Simulation summary

With PET-OMAD-S (machine-learned potential), we obtain for Mg3CdS4 (P-43m, #215) (-2.25% uniaxial deformation along [001]) a V/N of 23 Å3/atom. Calculations on D022 VPd3 (I4/mmm, #139) (-1% (001) biaxial strain) with MEAM (force field) yield a V/N of 14 Å3/atom. In experiments on unstrained VPd3 (I4/mmm), the volume is 14.34 Å³/atom (diffraction). Calculations on ScGa2AlN4 (I-4, #82) with PET-MAD-S 1.6+D3(BJ) (machine-learned potential) yield a V/N of 12 Å3/atom. With DFT (r2SCAN), we obtain for Zn4TeS3 (P6_3mc, #186) a V/N of 22 Å3/atom. Calculations on LiScPtSn (F-43m, #216) with DFT-PBEsol yield a V/N of 17 Å3/atom. With rMS-RPBEl, we obtain for Ba2NbS2Se2 (I4/mmm) a V/N of 28 Å3/atom. Calculations on SrSn3S4 (R-3m) with SevenNet-0 (machine-learned potential) yield a V/N of 26 Å3/atom. Calculations on NaIn2GaF6 (Fm-3m, #225) with PET-MAD-S 1.6 (machine-learned potential) yield a V/N of 15 Å3/atom. With DFT (LDA), we obtain for CaY2SnN (P4/mmm, #123) a V/N of 21 Å3/atom. Calculations on MgSbO2F (P2_1/m, #11) (+1% uniaxial deformation along [001]) with BEEF-vdW yield a V/N of 14 Å3/atom. Calculations on AuMg2AlTe4 (I-42m, #121) (at 1.5 gigapascals) with DFT (r2SCAN) yield a V/N of 31 Å3/atom. Calculations on Sc4Y3N7 (Immm, #71) with PET-OMat-S+D3(BJ) (machine-learned potential) yield a V/N of 13 Å3/atom. Calculations on MgZnO2 (P6_3mc, #186) (at 9 gigapascals) with rigid-ion Morse (force field) yield a V/N of 11 Å3/atom. With DFT (r2SCAN), we obtain for Ca2Bi2O7 (P-1, #2) a V/N of 16 Å3/atom. Calculations on Fe3GaAl2 (P4/mmm, #123) (-1.2% (001) biaxial strain) with AM05 yield a V/N of 11 Å3/atom. With MACE-MPA-0 (machine-learned potential), we obtain for In2Ga3P3Sb2 (R3m, #160) a V/N of 27 Å3/atom. Calculations on CsRbPb2Br6 (Pmn21) with DFT (r2SCAN) yield a V/N of 37 Å3/atom. Calculations on K2HgSiS3Se (Cm, #8) with WC yield a V/N of 26 Å3/atom. Calculations on elpasolite K2LiAlH6 (at 4.5 gigapascals) with DFT (r2SCAN) yield a V/N of 11 Å3/atom. Calculations on Ta2VCN2 (Ama2, #40) with r2SCAN+rVV10 yield a V/N of 11 Å3/atom. Calculations on InAl2N3 (I-4m2, #119) with DFT (LDA) yield a V/N of 12 Å3/atom. With PET-OMAD-S+D3(BJ) (machine-learned potential), we obtain for I2Cl (P1, #1) a V/N of 34 Å3/atom. Calculations on Y2CuAu (Fm-3m) with PET-OMAD-S (machine-learned potential) yield a V/N of 21 Å3/atom. With DFT-PBEsol, we obtain for Ba3Sc4O9 (R-3, #148) (+1.5% (11-20) biaxial strain) a V/N of 14 Å3/atom.